Compound  Symmetry  Case  observed  Method  Remark  Result
orthorhombic Cr2ZrSe  Cmcm, #63  -  -  DFT-r2SCAN  not the ground state; doubtful  mass density 7.235 g/cm3; mean nearest-neighbour distance 2.325 Å; cell length a 3.894 Å; b-axis length 9.299 Å; lattice constant c 6.952 Å; average distance between Cr and its 10 nearest neighbours 2.759 Å
trigonal Ag2AuPt  P-3m1, #164  3/3 SL  -  DFT-r2SCAN  -  mass density 15.12 g/cm3; mean nearest-neighbour distance 2.847 Å; cell length a 2.847 Å; lattice constant c 28.54 Å; average distance between Au and its 12 nearest neighbours 2.886 Å; average distance between Pt and its 12 nearest neighbours 2.852 Å
trigonal Ta2Zr2SeSTe6  P3m1, #156  2/2 SL  -  r²SCAN+D3(BJ)  -  mass density 7.229 g/cm3; mean nearest-neighbour distance 2.754 Å; cell length a 3.772 Å; lattice constant c 52.98 Å; average distance between Se and its 3 nearest neighbours 2.667 Å; average distance between S and its 3 nearest neighbours 2.553 Å
strontiofluorite (strontium difluoride)  -  -  density 4.2 g/cm³, a = 5.8 Å (300 K)  DFT-HSE06  -  mass density 4.252 g/cm3; mean nearest-neighbour distance 2.516 Å; cell length a 5.811 Å; average distance between Sr and its 8 nearest neighbours 2.516 Å
TaPtSe4  P-3m1  1 + 1 superlattice  -  r²SCAN+D3(BJ)  -  mass density 8.605 g/cm3; mean nearest-neighbour distance 2.551 Å; cell length a 3.605 Å; lattice constant c 11.86 Å; average distance between Pt and its 6 nearest neighbours 2.489 Å; average distance between Ta and its 6 nearest neighbours 2.613 Å
tetragonal GeSeS  P-4m2, #115  2/2 SL  GeSeS (α): density 4 g/cm³  r²SCAN+D3(BJ)  -  mass density 4.266 g/cm3; mean nearest-neighbour distance 2.307 Å; cell length a 3.574 Å; lattice constant c 11.20 Å; average distance between S and its 2 nearest neighbours 2.258 Å; average distance between Se and its 2 nearest neighbours 2.356 Å
orthorhombic AuLaO3  Ama2, #40  -  -  DFT-r2SCAN  -  mass density 8.424 g/cm3; mean nearest-neighbour distance 2.084 Å; cell length a 5.709 Å; b-axis length 13.15 Å; lattice constant c 4.030 Å; average distance between Au and its 4 nearest neighbours 2.003 Å
rhombohedral IrAgCo6Ta2Nb2  R3m, #160  1/1 SL  -  DFT-r2SCAN  -  mass density 12.32 g/cm3; mean nearest-neighbour distance 2.510 Å; cell length a 4.802 Å; lattice constant c 24.32 Å; average distance between Ir and its 6 nearest neighbours 2.426 Å; average distance between Ag and its 6 nearest neighbours 2.484 Å
trigonal Nb4P2BN  P-3m1, #164  1/1 SL  -  DFT-PBEsol  -  mass density 7.075 g/cm3; mean nearest-neighbour distance 2.305 Å; cell length a 3.291 Å; lattice constant c 11.47 Å; average distance between N and its 6 nearest neighbours 2.192 Å; average distance between B and its 6 nearest neighbours 2.263 Å
trigonal Ag2Y2SiGe  P-3m1, #164  2/2 SL  -  DFT-r2SCAN  -  mass density 6.518 g/cm3; mean nearest-neighbour distance 2.743 Å; cell length a 4.398 Å; lattice constant c 15.04 Å; average distance between Si and its 3 nearest neighbours 2.539 Å; average distance between Ge and its 3 nearest neighbours 2.539 Å
orthorhombic NiCuCo2Mo4  Pmm2, #25  1/1 SL  -  DFT-r2SCAN  -  mass density 10.03 g/cm3; mean nearest-neighbour distance 2.584 Å; cell length a 2.620 Å; b-axis length 4.255 Å; lattice constant c 9.263 Å; average distance between Ni and its 12 nearest neighbours 2.614 Å
tetragonal Ga2NiCo  P4/mmm, #123  1/1 SL  -  DFT-PBEsol  -  mass density 9.138 g/cm3; mean nearest-neighbour distance 2.474 Å; cell length a 2.753 Å; lattice constant c 6.163 Å; average distance between Co and its 8 nearest neighbours 2.466 Å; average distance between Ni and its 8 nearest neighbours 2.500 Å
orthorhombic GaInAg4  Amm2, #38  1/1 SL  -  DFT-r2SCAN  -  mass density 9.497 g/cm3; mean nearest-neighbour distance 2.869 Å; cell length a 4.700 Å; b-axis length 8.786 Å; lattice constant c 5.216 Å; average distance between In and its 12 nearest neighbours 2.964 Å
monoclinic In2SeS  P2/m, #10  1/1 SL  -  DFT-r2SCAN  -  mass density 5.375 g/cm3; mean nearest-neighbour distance 2.571 Å; cell length a 4.795 Å; b-axis length 4.048 Å; lattice constant c 10.85 Å; conventional unit cell angle β 91.10 degrees
trigonal Ga2B2P3Sb  P3m1, #156  -  -  DFT-r2SCAN  -  mass density 4.390 g/cm3; mean nearest-neighbour distance 2.132 Å; cell length a 3.283 Å; lattice constant c 15.22 Å; average distance between B and its 4 nearest neighbours 2.035 Å
monoclinic SnTiZr2S2Se6  Cm, #8  1/1 SL  -  r²SCAN+D3(BJ)  -  mass density 5.036 g/cm3; mean nearest-neighbour distance 2.577 Å; cell length a 13.82 Å; b-axis length 3.703 Å; lattice constant c 12.87 Å; conventional unit cell angle β 117.4 degrees
orthorhombic NiMnSi  -  -  a = 5.892 Å (powder, Guinier X-ray diffraction, on the paper's own axes)  DFT-PBEsol  -  mass density 6.835 g/cm3; mean nearest-neighbour distance 2.295 Å; cell length a 5.735 Å; b-axis length 3.525 Å; lattice constant c 6.813 Å; average distance between Ni and its 4 nearest neighbours 2.250 Å
orthorhombic AlPd  Pnma, #62  -  AlPd (rhombohedral, R-3): density 7.75 g/cm³ (298 K, X-ray density, X-ray diffraction)  DFT-r2SCAN  -  mass density 7.711 g/cm3; mean nearest-neighbour distance 2.567 Å; cell length a 4.986 Å; b-axis length 4.403 Å; lattice constant c 5.234 Å; average distance between Al and its 6 nearest neighbours 2.643 Å
monoclinic Pt2NbTiSi2  P21/c, #14  2/2 SL  -  DFT-r2SCAN  -  mass density 10.85 g/cm3; mean nearest-neighbour distance 2.478 Å; cell length a 7.640 Å; b-axis length 7.358 Å; lattice constant c 6.395 Å; conventional unit cell angle β 90.19 degrees
orthorhombic copper germanium sulphide  Imm2, #44  -  Cu2GeS3 (low-temperature): density 4.46 g/cm³  DFT-r2SCAN  -  mass density 4.477 g/cm3; mean nearest-neighbour distance 2.246 Å; cell length a 3.747 Å; b-axis length 11.10 Å; lattice constant c 5.277 Å; average distance between S and its 4 nearest neighbours 2.283 Å
orthorhombic Sc6SiGeS4  Pmmn, #59  2/2 SL  -  DFT-r2SCAN  -  mass density 3.675 g/cm3; mean nearest-neighbour distance 2.652 Å; cell length a 3.750 Å; b-axis length 5.311 Å; lattice constant c 22.63 Å; average distance between Ge and its 6 nearest neighbours 2.658 Å
orthorhombic CuAlPd2  Pmma, #51  2/2 SL  -  DFT-r2SCAN  -  mass density 9.249 g/cm3; mean nearest-neighbour distance 2.572 Å; cell length a 4.043 Å; b-axis length 3.372 Å; lattice constant c 7.990 Å; average distance between Cu and its 8 nearest neighbours 2.635 Å
orthorhombic Rh2MnLa2  Immm, #71  -  -  DFT-r2SCAN  -  mass density 7.996 g/cm3; mean nearest-neighbour distance 2.787 Å; cell length a 4.268 Å; b-axis length 6.004 Å; lattice constant c 8.731 Å; average distance between La and its 15 nearest neighbours 3.394 Å
trigonal CuYMgAsP  P3m1, #156  1/1 SL  -  DFT-r2SCAN  -  mass density 4.775 g/cm3; mean nearest-neighbour distance 2.583 Å; cell length a 4.107 Å; lattice constant c 6.730 Å; average distance between P and its 7 nearest neighbours 2.716 Å; average distance between As and its 7 nearest neighbours 2.656 Å